| Formula | Space group | System | Functional | Remark | Calculated band gap [eV] | measured |
|---|---|---|---|---|---|---|
| Ag1 Au2 Cd1 | P4/mmm | - | DFT-PBEsol | - | 0.00 | - |
| RhCu | P4mm | on the lattice of PtCu | HSE12 | - | 0.00 | - |
| Ga2Al3P3Sb2 | Imm2 | - | DFT-HSE06 | - | 1.49 | - |
| hexagonal La₂O₃ | P3̄m1 | - | sX-LDA | - | 4.96 | band gap = 5.5 eV (optical edge) |
| Cd1 Sn1 Zn1 | P6₃mc | - | MS1 | - | 0.00 | - |
| F6 Hg1 Na3 | R3 | at 4 GPa | DFT-HSE06 | doubtful: a missing or small moment may come from starting with too little spin, or none | 0.00 | - |
| Ca2 Ge1 O6 Si1 | Fm3̄m | - | DFT-HSE06 | - | 4.07 | - |
| O2 Si1 | Ibam | -3.6% biaxial strain in the (010) plane, other dimensions held | DFT-HSE06 | - | 7.80 | unstrained O2 Si1 (α-quartz, P3121): band gap = 8.9 eV |